Computed values

compound, symmetry, case, method, remark, result, experiment
Ba3 O9 Pb1 Ti2, "P-3m1, trigonal", "neutral Pb self-interstitial, simulation box of 30 atoms", r²SCAN+rVV10, -, computed widest gap near the Fermi level 2.241 eV; computed gap between filled and empty levels 2.241 eV, -
C1 Si3, "R3, rhombohedral", "B-for-C substitution (site 3 of 3), 1 in every 12 substituted", PBEsol, -, computed widest gap near the Fermi level 0.344 eV; computed gap between filled and empty levels 0.000 eV, -
Nb1 O5 V1, "Pmn2_1, orthorhombic", "Mo-for-Nb substitution, 25% Mo-doped", LDA, doubtful, computed widest gap near the Fermi level 1.632 eV, -
As1 Ga1, -, -, LMBJ, -, computed widest gap near the Fermi level 1.523 eV; computed gap between filled and empty levels 1.523 eV, "band gap 1.43 eV (sphalerite, at Γ)"
Cl2 Mn1 N2, "C2/m, monoclinic", -, HSE06, not the ground state, computed widest gap near the Fermi level 4.592 eV; computed gap between filled and empty levels 4.592 eV; largest spin moment on one atom 4.618 μB, -
Cl4 F2 Pd1 Rb2, "C2/m, monoclinic", "Cu-for-Pd substitution, 1 in every 4 substituted", RS-DDH, doubtful, computed widest gap near the Fermi level 1.818 eV, -
Al1 H1 O3 Sr2, "I4mm, tetragonal", "neutral Sr vacancy defect (next to 4 H and 5 O), simulation box of 35 atoms", HSE06, -, computed widest gap near the Fermi level 4.510 eV; computed gap between filled and empty levels 0.000 eV; net spin moment of the cell 2 μB; largest spin moment on one atom 0.296 μB, -
Ba3 O5 Si1, "I4/mcm, tetragonal", "Cr-for-Si substitution, 1 in every 4 substituted", HISS, -, computed widest gap near the Fermi level 4.537 eV; computed gap between filled and empty levels 4.537 eV; net spin moment of the cell 2 μB; largest spin moment on one atom 1.639 μB, -
Ga3Al5As8, Cm, "neutral Ga interstitial, 64-atom cell", PBEsol, -, computed widest gap near the Fermi level 1.018 eV; computed gap between filled and empty levels 0.000 eV, -
Ba1 Co1 O6 Os1, "P312, trigonal", -, HISS, -, computed widest gap near the Fermi level 2.287 eV; computed gap between filled and empty levels 2.287 eV; largest spin moment on one atom 0.573 μB, -
dolomite-type BaB2SnO6, -, "Pb-for-Sn substitution, 1 in every 4 substituted", PBEsol, -, computed widest gap near the Fermi level 2.665 eV; computed gap between filled and empty levels 2.665 eV, -
Mg2PN3, Cmc21, "Au substituting for P, 25% Au", r²SCANh, -, computed widest gap near the Fermi level 2.364 eV; computed gap between filled and empty levels 1.159 eV; net spin moment of the cell 2 μB; largest spin moment on one atom 0.476 μB, "undoped Mg2PN3 (Cmc21): band gap 5.0 eV (powder, diffuse reflectance)"
Ca3 Gd4 O9, "R3, rhombohedral", "Na-for-Ca substitution (site 2 of 3), 1 in every 6 substituted", DSH, -, computed widest gap near the Fermi level 5.081 eV; computed gap between filled and empty levels 0.275 eV; net spin moment of the cell 55 μB; largest spin moment on one atom 6.992 μB, -
SiSSe, Cmmm, -, HSE06+D3(BJ), -, computed widest gap near the Fermi level 3.080 eV; computed gap between filled and empty levels 3.080 eV, -
Mo2 O9 Zn3, "P2_1/m, monoclinic", "Te-for-Zn substitution (site 2 of 3), 1 in every 6 substituted", HSE06, -, computed widest gap near the Fermi level 2.194 eV; computed gap between filled and empty levels 2.194 eV, -
As2 Cs1 K1 Zn2, "P-3m1, trigonal", -, MGGAC, -, computed widest gap near the Fermi level 1.228 eV; computed gap between filled and empty levels 1.228 eV, -